1. TlInBi₂ (P4/mmm): DFT (LDA) atomic volume 28.8 Å^3/atom
2. B1 yttrium nitride: DFT-PBEsol atomic volume 14.2 Å^3/atom; vs measured: volume = 14.50 Å³/atom (diffraction)
3. Hf₂Nb₃C₅ (R-3m): MACE-MPA-0 (machine-learned potential) atomic volume 11.8 Å^3/atom
4. Sn₃GeSi₂N₈ (Pm), biaxially strained by +2% in the (001) plane: PET-OMAD-S+D3(BJ) (machine-learned potential) atomic volume 13.4 Å^3/atom
5. villiaumite (sodium fluoride), biaxially strained by +1.5% in the (111) plane: DFT-PBEsol atomic volume 12.6 Å^3/atom; vs measured: unstrained NaF (Fm-3m): volume = 12.44 Å³/atom (303 K, diffraction)
6. KEuCr4As4 (P4/mmm): PBE+U atomic volume 21.6 Å^3/atom
7. PSe (P-3m1): DFT (LDA) atomic volume 19.0 Å^3/atom
8. La3ScO6 (P3m1): SevenNet-0 (machine-learned potential) atomic volume 15.3 Å^3/atom
9. ZrSiC₂ (P3m1): DFT (r2SCAN) atomic volume 13.3 Å^3/atom
10. RbNaPb2I6 (P4/mmm): DFT (LDA) atomic volume 46.4 Å^3/atom
11. Ba₂SrTi₃O₉ (Cmmm), biaxially strained by +1% in the (001) plane: DFT-PBEsol atomic volume 12.5 Å^3/atom
12. VHfTa₂Si₂ (Amm2), under an applied pressure of 6 GPa: rSCAN atomic volume 15.6 Å^3/atom